Calculated properties

HfIn2Se3 (space group P2_1/m), freestanding sheet, 2 monolayers
functional: LDA
calculated minimum direct energy gap: 0.343 eV

CdAg2GeSe2Te2 (space group Fmm2)
functional: EV93
remark: doubtful: so small a gap may close between the k-points
calculated VBM–CBM gap: 0.1 eV

Cd3ZnSTe3 (space group R3m)
functional: LDA
remark: doubtful: it includes the strain energy of another functional's geometry
formation enthalpy: -0.4 eV atom⁻¹

Ca6Ba (space group R-3)
functional: PBEsol
cell parameter a: 16.45 Å
lattice parameter c: 3.796 Å
crystallographic density Dx: 2.115 g/cc
mean nearest-neighbour (NN) spacing: 3.750 Å
shortest interatomic distance d_min: 3.742 Å

Mg3IrZn8 (space group P3m1), Mn substituting for Mg (next to 4 Mg and 12 Zn), 1 in 9
functional: HSE06
energy of substitution: 0.0 eV

Hf2S3, thin film exposing the (010) face, approximately 11 Å thick, with O on the outermost S sites
functional: r2SCAN
vacuum work function: 3.1 eV

Ga3In3Se8 (space group R-3m)
functional: PBEsol
DOS near EF (about ±0.4 eV): 0.268 states/eV per atom

Au4Ti (space group I4/m), substitutional Hf on the Au site (Hf_Au), 4.17% Hf doping
functional: r2SCAN
cell parameter a: 6.531 Å
lattice parameter c: 4.018 Å
average bond length at the dopant site (12 nearest neighbors): 2.903 Å
relative change in volume per atom: 1.089 %

NaTl2CrCl6 (space group P-3m1), (10-10) surface, 6.0 Å film
functional: HSE06
maximum site-projected spin moment: 2.877 Bohr magnetons

UB2O6 (uranyl metaborate) (space group C2), freestanding sheet, 2 monolayers
functional: r2SCAN+D3(BJ)
mean nearest-neighbour (NN) spacing: 1.482 Å
out-of-plane distance between the outermost atoms: 7.845 Å
mean interlayer d-spacing: 4.373 Å

BaCuSF (barium copper sulfur fluoride) (space group P4/nmm), (100) facet, 4.0 Å thick film
functional: HSE06
surface energy γ: 0.5 J/m²

Ir8Fe3(100) surface (space group C2/m), 12.2 Å thick film
functional: PBEsol
mean nearest-neighbour (NN) spacing: 2.582 Å
slab thickness between the outermost nuclei: 11.48 Å
shortest interatomic distance d_min: 2.517 Å

AlRu3Nb2(110) surface (space group P4/mmm), 8.7 Å thick film
functional: PET-OMat-S (machine-learned potential)
surface energy γ: 2.1 J/m²

W3GeSi5 (space group I4mm)
functional: HSE06
DOS near EF (about ±0.2 eV): 0.057 states/eV per atom

Ca6Pd5 (space group C2/m)
functional: PBEsol
DOS near EF (about ±0.4 eV): 0.386 states/eV per atom

Sr2GeO4 (strontium orthogermanate) (space group Ama2)
functional: TASK
calculated largest energy gap near the Fermi level: 5.574 eV
calculated HOMO-LUMO gap: 5.574 eV

Ba4S3O (space group P-43m)
functional: r2SCAN
Voigt–Reuss–Hill shear modulus: 4.08 GPa
modulus of elasticity (Hill average): 11.77 GPa
maximum zone-centre vibrational frequency of the computational cell: 278.3 1/cm
ΔE_mix vs. F-43m BaO and F-43m BaS: 29.45 meV atom⁻¹
ν_VRH: 0.442
speed of sound (longitudinal, polycrystalline): 3.298 km s⁻¹

Cd3SSe2 (space group Cc), substitutional P on the S site (P_S), 1 out of 6
functional: r2SCAN
energy of substitution: 2.5 eV

CdAl4AsP3S (space group Pm)
functional: PBEsol
cell volume per atom: 22 A^3/atom

Cu3Pd4Mn (space group P4/mmm), substitutional Ni on the Cu site (Ni_Cu) (site 2 of 3), 1 out of 12
functional: r2SCAN
remark: not the ground state
cell parameter a: 4.259 Å
lattice parameter c: 6.003 Å
average bond length at the dopant site (8 nearest neighbors): 2.610 Å
relative change in volume per atom: -0.129 %

PtFe8Ti3 (space group P3m1), neutral Ti vacancy (V_Ti) (next to 12 Fe, 1 Pt and 3 Ti), 36-atom cell, μi = μi(pure element)
functional: r2SCAN
remark: doubtful
formation energy E_f: 3.8 eV

SnGa4Sb2S (space group Fmm2)
functional: r2SCAN
Debye temperature from elastic constants: 261.9 K

AlCu2Mn Heusler alloy
functional: BEEF-vdW
DOS near EF (about ±0.4 eV): 0.376 states/eV per atom
spin polarization around the Fermi energy: -13.58 %
maximum site-projected spin moment: 3.519 Bohr magnetons
expt.: ordered moment = 3.7 μB (for Mn, 77 K, neutron diffraction)

1T-silicon ditelluride, substitutional Mn on the Si site (Mn_Si), 1 out of 9
functional: rev-vdW-DF2
remark: doubtful: it includes the strain energy of another functional's geometry
energy of substitution: -0.8 eV

Zn10Cu2Sc (space group P-1), neutral Zn vacancy (V_Zn) (12-fold site), 26-atom supercell
functional: r2SCAN+D3(BJ)
DOS near EF (about ±0.4 eV): 0.366 states/eV per atom

Bi3SbV4O16 (space group P2)
functional: r2SCAN
remark: doubtful: two programs disagree under PBEsol
electron band mass: 1.53 m_0

AuSr2Ge3 (space group Fmmm), substitutional Ag on the Au site (Ag_Au), 1 out of 4
functional: r2SCAN
DOS near EF (about ±0.4 eV): 0.213 states/eV per atom

Fe4MoHf5(110) surface (space group P4/mmm), 6.6 Å thick film
functional: r2SCAN
calculated VBM–CBM gap: 0.0 eV

LiSr2SiO4F (space group P21/m), Pt substituting for Li, 1 in 4
functional: MS0
net μ_spin per cell: 1 Bohr magnetons
maximum site-projected spin moment: 0.632 Bohr magnetons

ZrHf2S3Se3 (space group P31m), freestanding sheet, 3 monolayers
functional: HSE06+D3
electron band mass: 0.42 m_0

Sc3Ru2Au (space group P4/mmm), (110) surface, 9.2 Å film
functional: MACE-MPA-0 (machine-learned potential)
surface energy γ: 1.5 J/m²

ZrIn6 (space group Fm-3m), Mg substituting for In, 1 in 24
functional: r2SCAN
energy of substitution: -0.4 eV